Computed values

WC predicts that cubic Al4Ni3Sc (space group Im-3m) (remark: doubtful: it includes the strain energy of another functional's geometry) has an energy of mixing from ScAl and NiAl in the Pm-3m structure of 305.9 meV/atom. DFT (LDA) predicts that HgGa4P4Te (space group R3m) (-3.6% biaxial strain in the (0001) plane, other dimensions held) has a density of states within about 0.2 eV of the Fermi level of 0.141 states/eV per atom, an energy relative to the unstrained cell of 32.18 meV/atom and a mean in-plane stress, positive in tension of -6.902 GPa. DFT (LDA) predicts that YHfNi (space group P4/nmm) (remark: doubtful: it includes the strain energy of another functional's geometry) has a formation energy of -0.32 eV per atom. DFT-r2SCAN gives Cd2LaZn3 (space group P6/mmm) a volume of 20.5 Å³ per atom. DFT-PBEsol gives trigonal ordered Ge0.375Si0.625C (space group P3m1) a birefringence (extraordinary less ordinary index) of 0.051. r2SCAN+D3(BJ)-ATM gives rhombohedral InSc2N (space group R-3m) a volume of 16.9 Å³ per atom. LAK predicts that tetragonal AuV (space group P4/nmm) (on the lattice of TiAu) (remark: doubtful) has a mean Fermi velocity of 3.319 10⁵ m/s. WC predicts that trigonal VTiHfN3 (space group P3m1) has a density of states within about 0.2 eV of the Fermi level of 0.508 states/eV per atom. DFT-PBEsol predicts that trigonal Te (space group P3121) (remark: without LO-TO splitting) has a highest zone-center phonon of 126 cm⁻¹. When it is measured, the highest zone-centre phonon is 140 cm⁻¹ (trigonal, 300 K, Raman scattering). PET-OMat-S (machine-learned potential) gives tetragonal ZnCdSr (space group P4/nmm) (remark: doubtful: it relaxed to a cell whose proportions differ from the given one's by over 8%) a lowest optical phonon at the zone centre (negative if imaginary) of 63.54 cm⁻¹. HSE06+D3(BJ) predicts that monoclinic ordered GeS0.5Te0.5Se (space group Cm) (on the lattice of Si2STeSe2) has a lowest optical phonon at the zone centre (negative if imaginary) of 65.55 cm⁻¹. r2SCAN+rVV10 predicts that HfZrS2Se2 (space group C2/m) (on the lattice of HfVS2Se2) has a density of states within about 0.2 eV of the Fermi level of 0.041 states/eV per atom. DFT-r2SCAN gives rhombohedral ScK2RbCl6 (space group R-3) (+0.5% uniaxial strain along [11-20]) a volume of 32.2 Å³ per atom. DFT-r2SCAN gives orthorhombic Al2MgO4 (space group Cmcm) (-0.5% uniaxial strain along [001]) a static dielectric constant of 14.1. As measured, unstrained Al2MgO4 (spinel, Fd-3m) has a static permittivity of 8.2 (ceramic, at 1 kHz). PET-OMAD-S (machine-learned potential) predicts that cubic W3Te (space group Pm-3n) has a volume of 16.7 Å³ per atom. DFT-r2SCAN predicts that tetragonal Ru2YLaSi2 (space group P4mm) has a formation energy of -0.86 eV per atom. HSE06+D3 predicts that rhombohedral LaHBrI (space group R3m) has a calculated band gap of 4.41 eV. DFT-r2SCAN predicts that orthorhombic In4LaCa (space group Imm2) (remark: without LO-TO splitting) has a highest zone-center phonon of 159 cm⁻¹. DFT-r2SCAN predicts that triclinic ZnGaFe4 (space group P-1) has a density of states within about 0.4 eV of the Fermi level of 0.401 states/eV per atom, a spin polarisation near the Fermi level of -17.37 %, a highest zone-centre vibration of the computed cell of 285.3 cm⁻¹ and a largest spin moment on one atom of 2.604 μB. SG4 predicts that tetragonal GaZnSc2 (space group P4/mmm) has a density of states within about 0.2 eV of the Fermi level of 0.668 states/eV per atom, a mean Fermi velocity of 3.490 10⁵ m/s, a shear modulus (Hill average) of 48.84 GPa, a Young's modulus (Hill average) of 123.0 GPa, an elastic constant C11 of 175.6 GPa and an elastic constant C12 of 9.29 GPa. DFT-HSE06 gives cubic InCo3N (space group Pm-3m) a calculated band gap of 0.00 eV. r2SCANh predicts that tetragonal BeMgGe2P4 (space group I-4) (-2.4% biaxial strain in the (001) plane) has a calculated smallest direct gap of 2.125 eV, an energy relative to the unstrained cell of 9.669 meV/atom and a mean in-plane stress, positive in tension of -3.395 GPa. sX-LDA predicts that cubic InAu (space group Pm-3m) has a calculated band gap of 0.00 eV. In experiments on InAu (phase not stated), the band gap is 0 eV (a metal, no gap). DFT-PBEsol predicts that Zn3HgS2Se2 (space group R3m) has an electron effective mass of 0.09 electron masses.